According to r2SCAN meta-GGA, NiMn(CN)4 (space group Immm) has a crystallographic density Dx of 2.32 g/cm^3, an E_hull (compound itself excluded from the hull) of 249 meV per atom and a cohesive energy of the solid of 5.63 eV per atom. According to r2SCAN meta-GGA, FeLuNi6Sc (space group R-3m, No. 166) has a crystallographic density Dx of 8.72 g/cm^3, an E_hull (compound itself excluded from the hull) of 26 meV per atom, a cohesive energy of the solid of 4.89 eV per atom and an electronic DOS g(EF) of 0.83 per eV per atom. At the r2SCAN+rVV10 level, As2Li4Yb (space group R-3m, No. 166) shows a crystallographic density Dx of 4.81 g/cm^3, an E_hull (compound itself excluded from the hull) of 11 meV per atom, a cohesive energy of the solid of 3.09 eV per atom and an electronic DOS g(EF) of 0.45 per eV per atom. At the r2SCAN meta-GGA level, Li2O2Zn (space group P-3m1, No. 164) shows a G of 46 GPa and an elastic modulus of 123 GPa. At the r2SCAN+rVV10 level, Li2TlVO4 (space group I-42m) shows a mean atomic volume of 13 A^3/atom. According to r2SCAN meta-GGA, GaMgSc (space group P-62m, No. 189) has a crystallographic density Dx of 3.87 g/cm^3, an E_hull (compound itself excluded from the hull) of 1 meV per atom, a cohesive energy of the solid of 3.33 eV per atom and an electronic DOS g(EF) of 0.15 per eV per atom. According to r2SCAN+rVV10, Bi2Rb2Se6Zr (space group P-31m, No. 162) has a mean atomic volume of 32 A^3/atom. Experiment gives BLiO2 (P21/c) a volume of 9.26 Å³/atom (diffraction). At the r2SCAN meta-GGA level, γ-BLiO2 shows a mean atomic volume of 7 A^3/atom. At the r2SCAN meta-GGA level, EuBi2 (space group Cmcm) shows a crystallographic density Dx of 9.86 g/cm^3, an E_hull (compound itself excluded from the hull) of -37 meV per atom, a cohesive energy of the solid of 2.98 eV per atom and an electronic DOS g(EF) of 0.45 per eV per atom. At the DFT (PBE) level, CaSe2 (space group Pnnm, No. 58) shows a formation energy from the elements of -1.2 eV per atom. At the r2SCAN+U level, CuCoF3 (space group R-3c) shows a max. AM spin splitting of 0.02 eV and an energy by which the lowest altermagnetic ordering is favored over its best non-AM competitor of 6.6 meV per magnetic atom. At the r2SCAN+U level, Cr2Os3O10 (space group P42/mnm) shows a max. atomic moment of 2.36 μB, a saturation magnetization of 0.23 T and a Fermi-level spin polarization magnitude of 41 %. At the r2SCAN+U level, Ac2O9Ti3 (space group P4/mmm, No. 123) shows a net magnetic moment μ of 0.0 μB/atom. At the r2SCAN+rVV10 level, AlF7ScTl (space group P-1, No. 2) (spin-unpolarized) shows a formation energy from the elements of -3.7 eV per atom. At the r2SCAN+rVV10 level, RbVSe2 (space group P-1) shows a mean atomic volume of 30 A^3/atom. At the r2SCAN+U level, F6NiPbPd (space group P2_1, No. 4) shows an E_hull (compound itself excluded from the hull) of 65 meV per atom.